Calculated properties

As measured, GaP0.75As0.25 (alloy, F-43m) has a band gap of 2.12 eV (300 K, indirect, single-crystal epitaxial film, optical measurement). When ordered GaP₀.₇₅As₀.₂₅ (P3m1) is calculated with M06, the calculated band gap is 2.33 eV.
When ZrNbWN3 (P-3m1) is calculated with vdW-DF (remark: doubtful: it includes the strain energy of another functional's geometry), the formation energy is -1.09 eV/atom.
When AlAsSiS (P3m1) is calculated with r²SCAN+D3(BJ), the hole mass (harmonic mean over directions) is 0.497 m_e.
When Ba₆Sn₂PbGe₃ (C2) is calculated with PET-OMat-S (machine-learned potential), the shear modulus (Hill average) is 14.39 GPa, the Young's modulus (Hill average) is 36.65 GPa, the highest zone-centre vibration of the computed cell is 152.2 cm⁻¹, the energy of mixing from Ba2SnGe and Ba2PbGe in the Amm2 structure is 0.240 meV/atom, the Poisson's ratio (Hill average) is 0.273 and the longitudinal speed of sound in a polycrystal is 2.917 km/s.
When HfNbNi (Ima2) (lattice fixed to that of TaNbNi) is calculated with DFT (PBEsol), the resistivity at 300 K is 48.3 μΩ cm.
When IrPt (R-3m) is calculated with DFT-LDA, the density of states within about 0.2 eV of the Fermi level is 1.284 states/eV per atom and the mean Fermi velocity is 5.043 10⁵ m/s.
We ran DFT (PBEsol) on AuHg₂GaTe₄ (I4̄2m) and found that its formation energy is -0.16 eV/atom.
We ran DFT (PBEsol) on SrCdSi (P6₃/mmc) and found that its volume is 25.5 Å³/atom.
When Ta₂NbAsP₂ (Amm2) is calculated with HSE06 hybrid DFT, the density of states within about 0.2 eV of the Fermi level is 0.132 states/eV per atom.
When Al₂InGaAsSb₃ (Amm2) is calculated with HISS+SOC, the volume is 28.5 Å³/atom.
When Rb₃ZnF₆ (P1̄) is calculated with DFT (PBEsol), the density of states within about 0.2 eV of the Fermi level is 0.909 states/eV per atom, the shear modulus (Hill average) is 5.74 GPa, the Young's modulus (Hill average) is 16.29 GPa, the Poisson's ratio (Hill average) is 0.419, the longitudinal speed of sound in a polycrystal is 3.205 km/s and the transverse speed of sound in a polycrystal is 1.198 km/s.
When Zr2AuAg (Pmmm) is calculated with r2SCAN meta-GGA, the density of states within about 0.2 eV of the Fermi level is 0.994 states/eV per atom, the mean Fermi velocity is 4.510 10⁵ m/s, the Drude plasma energy (mean over directions) is 6.233 eV and the resistivity times mean free path, ρλ (mean over directions) is 7.294 10⁻¹⁶ Ω m².
We ran rev-vdW-DF2 on AlBN₂ (Pm) (uniaxially strained by +2% along [100]) and found that its volume is 9.7 Å³/atom.
When CaPdAlSi₂ (I4̄m2) is calculated with DFT-LDA, the density of states within about 0.2 eV of the Fermi level is 0.224 states/eV per atom.
We ran PET-OMAD-S (machine-learned potential) on Sb3Te2 (R-3m) (remark: doubtful: it relaxed to a cell whose proportions differ from the given one's by over 8%) and found that its lowest optical phonon at the zone centre (negative if imaginary) is 47.91 cm⁻¹.
We ran r²SCAN+D3(BJ) on Sb₂O₂Se (P2₁/m) and found that its volume is 22.8 Å³/atom.
We ran SOGGA11-X on GaAlS₃ (Cc) (uniaxially strained by +1.5% along [001]) and found that its calculated band gap is 5.24 eV.
We ran HSE06 hybrid DFT on Na2MgZrS4 (P2/m) (on the lattice of Na2MgZrSe4) and found that its calculated band gap is 2.27 eV.
We ran HISS on MgCr₂SnO₆ (R3) and found that its magnetic moment is 0.60 μB/atom.
We ran rVV10 on CaMnAs (P4/nmm) and found that its magnetic moment is 0.70 μB/atom.
We ran DFT-LDA on CrCo₂ (P6₃/mmc) and found that its volume is 10.0 Å³/atom.
We ran DFT (PBEsol) on ordered Cd₀.₄Zn₀.₆Te (I4̄m2) (remark: doubtful) and found that its mean electronic relative permittivity is 9.113 and its long-wavelength refractive index (mean over directions) is 3.019.
We ran r²SCAN+rVV10 on SrCuAsF (P4/nmm) (under +1.12% shear between [100] and [001]) and found that its calculated band gap is 0.00 eV.
When CsRb₅Au₂Br₄ (C2/m) (under biaxial strain of -1.5% in the (001) plane, other dimensions fixed) is calculated with r2SCAN meta-GGA (remark: without LO-TO splitting), the highest zone-center phonon is 96 cm-1.
When Al₂CF₂ (P3̄m1) is calculated with DFT-LDA (remark: doubtful), the mean electronic relative permittivity is 3.730 and the long-wavelength refractive index (mean over directions) is 1.931.
Experiment gives unstrained ScAlO3 (Pnma) a volume of 9.30 Å³/atom (diffraction). When ScAlO3 (P21/m) (-1.5% biaxial strain in the (100) plane) is calculated with DFT (PBEsol), the volume is 11.6 Å³/atom.
Experimentally, unstrained Cu2HgSnS4 (I-42m) has a band gap of 0.9 eV (powder, diffuse reflectance). We ran HISS on stannite Cu₂HgSnS₄ (uniaxially strained by -1% along [110]) and found that its calculated smallest direct gap is 1.406 eV, its energy relative to the unstrained cell is 0.562 meV/atom and its uniaxial stress, positive in tension is -0.839 GPa.
When Nb₂CdC (P6₃/mmc) is calculated with DFT (PBEsol), the formation energy is -0.41 eV/atom.
In the lab, unstrained W (Im-3m) shows a volume of 15.85 Å³/atom (diffraction). We ran r²SCAN+rVV10 on W (Im-3m) (-0.5% uniaxial strain along [111]) and found that its volume is 15.6 Å³/atom.
When Al₃BN₄ (R3m) is calculated with DFT (PBEsol), the density is 3.270 g/cm³, the mean distance to the nearest neighbour is 1.764 Å, the lattice constant a is 2.983 Å, the lattice constant c is 29.21 Å and the mean distance from the N site to its first shell of neighbours is 1.822 Å.
When NiAu3 (P4/mmm) (-4.5% biaxial strain in the (001) plane) is calculated with HSE06 hybrid DFT, the density of states within about 0.2 eV of the Fermi level is 0.398 states/eV per atom, the mean Fermi velocity is 6.743 10⁵ m/s, the energy relative to the unstrained cell is 14.16 meV/atom and the mean in-plane stress, positive in tension is -3.755 GPa.
When Y2ZnAl (Imm2) is calculated with DFT-LDA (remark: doubtful: it includes the strain energy of another functional's geometry), the formation energy is -0.33 eV/atom.